DFT results

Task: estimate the DFT-r2SCAN result for MgZn7O8 in Cm, #8.
Answer: G 43 GPa and Young's modulus 117 GPa

Task: estimate the DFT-r2SCAN result for Mn24Al5 in I-43m, #217.
Answer: G 61 GPa and Young's modulus 144 GPa

Task: estimate the r²SCAN+rVV10 result for Tl2GeS3 in P-1, #2.
Answer: G 9 GPa and Young's modulus 24 GPa

Task: estimate the r²SCAN+U+rVV10 result for PtVO4 in I41md.
Answer: G 104 GPa and Young's modulus 277 GPa

Q: What does DFT-r2SCAN give for MgAl2SiN4 in Pmn21, #31?
A: The G is 123 GPa and the Young's modulus is 306 GPa.

Task: estimate the DFT-PBEsol result for Ti2Cu3 in P4/nmm, #129.
Answer: G 65 GPa and Young's modulus 171 GPa

Q: What does DFT-r2SCAN give for Gd2Mo2O7 in Fd-3m?
A: The G is 86 GPa and the Young's modulus is 225 GPa.

Q: What does DFT-r2SCAN give for CaAl2Se2S2 in Cccm, #66?
A: The G is 22 GPa and the Young's modulus is 56 GPa.

Q: What does DFT-r2SCAN give for BaSc2F8 in C2, #5?
A: The G is 24 GPa and the Young's modulus is 62 GPa.

Task: estimate the DFT-r2SCAN result for Cs2V4O9 in I-42d.
Answer: G 20 GPa and Young's modulus 51 GPa

Task: estimate the r²SCAN+rVV10 result for SrAgTeF in P4/nmm.
Answer: G 25 GPa and Young's modulus 64 GPa

Task: estimate the r²SCAN+U result for Li8Mn3Cr(PO4)6 in P1, #1.
Answer: G 40 GPa and Young's modulus 105 GPa

Task: estimate the DFT-r2SCAN result for Cs2B6H6 in Fm-3m, #225.
Answer: G 5 GPa and Young's modulus 14 GPa

Task: estimate the r²SCAN+rVV10 result for YAlTe3 in Cmc21.
Answer: G 13 GPa and Young's modulus 33 GPa

Q: What does DFT-r2SCAN give for Sc3Fe7B2 in P63/mmc, #194?
A: The G is 89 GPa and the Young's modulus is 222 GPa.

Task: estimate the DFT-r2SCAN result for V3W2 in C2/m, #12 (NM calculation).
Answer: G 59.2 GPa and Young's modulus 164 GPa

Q: What does DFT-r2SCAN give for full-Heusler Co2MnGa?
A: The G is 102 GPa and the Young's modulus is 261 GPa.

Task: estimate the DFT-r2SCAN result for MgCl6 in P-1.
Answer: G 6 GPa and Young's modulus 15 GPa

Task: estimate the DFT-r2SCAN result for NbPt6Ga in Fm-3m, #225.
Answer: G 97 GPa and Young's modulus 259 GPa

Task: estimate the DFT-r2SCAN result for Ni6SiB in P4/mmm, #123.
Answer: G 115 GPa and Young's modulus 298 GPa

Q: What does r²SCAN+rVV10 give for alpha-Sb2Te3?
A: The G is 20 GPa and the Young's modulus is 50 GPa.
As measured, it has a shear modulus of 18 GPa (polycrystal, 300 K, resonant ultrasound) and a Young's modulus of 45 GPa (polycrystal, 300 K, resonant ultrasound).

Q: What does DFT-r2SCAN give for Rb2KAlO3 in Cmme, #67?
A: The G is 29 GPa and the Young's modulus is 75 GPa.

Task: estimate the DFT-r2SCAN result for YNi4Cu8 in I4/mmm, #139.
Answer: G 60 GPa and Young's modulus 159 GPa

Q: What does DFT-r2SCAN give for Mn5SiB2 in I4/mcm?
A: The G is 135 GPa and the Young's modulus is 318 GPa.